Calculated properties

At the AM05 level, Y3SbO6 (R-3) (remark: doubtful) shows a harmonic average of the effective mass of holes over crystal directions of 2.024 m0.
According to r2SCAN+rVV10, C18H10S4 (P-1) (P = 4 GPa) has a harmonic average of the effective mass of holes over crystal directions of 0.801 m0.
According to MGGAC, La1 O7 Si2 Y1 (C2/m) (ordered C2 structure with 67% unlike-atom pairs) (remark: doubtful) has a harmonic average of the effective mass of holes over crystal directions of 2.608 m0.
According to LDA, C5H10N10O2 (P-1) (P = 2 GPa) (remark: doubtful) has a harmonic average of the effective mass of holes over crystal directions of 6.377 m0.
According to PBEsol, In3P2As (I-4m2) (remark: doubtful: the gap is so narrow that the bands may be inverted) has a harmonic average of the effective mass of holes over crystal directions of 0.052 m0.
According to PBEsol, Li1 Mg1 Na1 Se4 Zr1 (P2/m) ([100] axis strained uniaxially by -1%) has a harmonic average of the effective mass of holes over crystal directions of 0.402 m0, a strain energy of 0.545 meV/atom and a stress along the uniaxial loading direction (positive for tension) of -0.790 GPa.
At the HSE06 level, Al1 Li1 S4 Si1 (I-4) (remark: doubtful) shows a harmonic average of the effective mass of holes over crystal directions of 1.526 m0.
At the rSCAN level, Cu2BiSbS2F4 (Amm2) shows a harmonic average of the effective mass of holes over crystal directions of 2.679 m0.
In the lab, ZnS (P63mc) shows a hole mass of 0.49 m_e (in the basal plane, top). According to PBEsol, wurtzite ZnS has a harmonic average of the effective mass of holes over crystal directions of 0.439 m0.
At the WC level, Ba1 Lu2 O6 Sr2 (I4/mmm) shows a harmonic average of the effective mass of holes over crystal directions of 1.391 m0.
At the PBEsol level, Se1 Sr1 (Pm-3m) (cell parameters taken from BaSe) shows a harmonic average of the effective mass of holes over crystal directions of 0.378 m0.
At the rev-vdW-DF2 level, W4Se5Te3 (Cm) (+2.4% uniaxial strain along [010]) shows a harmonic average of the effective mass of holes over crystal directions of 1.014 m0, a strain energy of 5.816 meV/atom and a stress along the uniaxial loading direction (positive for tension) of 3.391 GPa.